First-principles data

Compound & Symmetry & System & Functional & Remark & Result & experiment \\
\hline
zinc-blende gallium monophosphide & F4̄3m, No. 216 & - & optB88-vdW & - & elastic constant C33 124 GPa; elastic constant C44 64.0 GPa; elastic constant C66 64.0 GPa & C44 = 70.47 GPa (zincblende, single crystal, 300 K, n-type, 1-8e16 cm-3) \\
lithium calcium aluminium fluoride (LiCAF) & - & - & r2SCAN0 & - & lattice constant a 4.956 Å; lattice constant c 9.633 Å & a = 5.007, c = 9.642 Å (diffraction) \\
tetragonal Cl1 Na3 O4 W1 & P4/nmm, No. 129 & - & revPBE & - & lattice constant a 7.753 Å; lattice constant c 5.516 Å & a = 7.518, c = 5.36 Å (293 K, diffraction) \\
scacchite (manganous chloride) & R3̄m, No. 166 & - & r2SCAN0 & - & lattice constant a 3.710 Å; lattice constant c 18.232 Å & a = 3.711 Å (hexagonal) \\
NbCo3 & P63mc & - & rev-vdW-DF2 & - & energy of formation -0.1 eV per atom & NbCo3 (phase not stated): formation enthalpy = -14.1 kcal/mol (298 K) \\
L12 YPt₃ & - & - & PET-MAD (a learned potential that was trained on r2SCAN), at its own relaxed structure and not DFT's & - & volume 17 Å³ per atom & volume = 16.93 Å³/atom (diffraction) \\
P-phase sodium metaniobate & Pbcm, No. 57 & - & HSEsol & - & theoretical least direct gap 3.81 eV & smallest direct gap = 4.45 eV (295 K, spectroscopic ellipsometry) \\
γ-trigermanium tetranitride & Fd3̄m, No. 227 & on the r2SCAN structure & evGW0 & - & theoretical least direct gap 3.77 eV & - \\
Na2Ti6O13 & C2/m & - & SCAN & - & lattice constant a 15.050 Å; lattice constant b 3.720 Å; lattice constant c 9.184 Å; cell angle β 98.82 degrees & - \\
monoclinic chromic chloride & - & - & hybrid DFT (HSE06) & - & theoretical band gap 4.0 eV & optical gap = 3.1 eV (monoclinic layered, optical transmission) \\
monoclinic Cl5 Pb2 Rb1 & P2₁/c, No. 14 & - & B3LYP & - & volume 35 Å³ per atom & - \\
sigma-Ta2Al & P42/mnm & - & MS2 & - & lattice constant a 9.839 Å; lattice constant c 5.159 Å & a = 9.828, c = 5.232 Å (Nb2Al type) \\
NaNO2 & Imm2 & - & revPBE, Reuss's bound, as under hydrostatic pressure & - & bulk modulus 18 GPa & bulk modulus = 21.9 GPa (single crystal, diamond-anvil single-crystal XRD) \\
orthorhombic germanium disulphide & - & - & HSEsol & it relaxed far from the starting structure & lattice constant a 10.909 Å; lattice constant b 22.503 Å; lattice constant c 8.050 Å & a = 11.66, b = 22.34, c = 6.86 Å (diffraction, on the paper's own axes) \\
fluorite CdF2 & Fm-3m & - & PBE0 & - & elastic constant C33 183 GPa; elastic constant C44 20.2 GPa; elastic constant C66 20.2 GPa & C44 = 21.7 GPa (fluorite, single crystal, 300 K, ultrasonic) \\
phenakite-type dilithium tetrafluoroberyllate & - & - & PBE0 & - & lattice constant a 13.327 Å; lattice constant c 8.901 Å & a = 13.19, c = 8.87 Å (H1_3 type) \\
hexagonal Ba3 Mg1 O9 Sb2 & P6₃/mmc, No. 194 & - & revPBE+D3 & - & static permittivity 20 & static permittivity = 21.5 (ceramic, at 5.1 GHz) \\
cristobalite-type BPO4 & I-4 & on the r2SCAN structure & r2SCAN with independent particles and G0W0's gap & - & electronic permittivity 2.34 & electronic permittivity = 2.7 (tetragonal I-4, single crystal, in the basal plane, 300 K, FTIR reflectivity) \\
rock-salt vanadium(III) nitride & - & - & r2SCAN+rVV10 & - & lattice constant a 4.138 Å & a = 4.14 Å (fcc, 298 K) \\
tetragonal zirconium(IV) oxide & - & - & r2SCAN+rVV10 & - & energy of formation -3.8 eV per atom & ZrO2 (monoclinic, P21/c): formation enthalpy = -258.5 kcal/mol (298 K) \\
Ba4Ru3O10 & Cmce & - & r2SCAN+D3 & - & isotropic shear modulus 50.7 GPa; isotropic Young's modulus 132 GPa; isotropic Poisson's ratio 0.304; elastic constant C11 190 GPa; elastic constant C12 78.4 GPa; elastic constant C13 70.8 GPa & - \\
dioptase (CuSiO₃·H₂O) & - & - & PBE+D3 & in its own antiferromagnetic order & net moment 0.0 μB per atom & - \\
MnGeO3 & Pbca & - & B3LYP & - & lattice constant a 5.548 Å; lattice constant b 19.470 Å; lattice constant c 9.444 Å & a = 5.477, b = 19.267, c = 9.248 Å (diffraction, on the paper's own axes) \\
CoGa3 & P42/mnm & - & r2SCANh & - & lattice constant a 6.163 Å; lattice constant c 6.361 Å & a = 6.23, c = 6.431 Å \\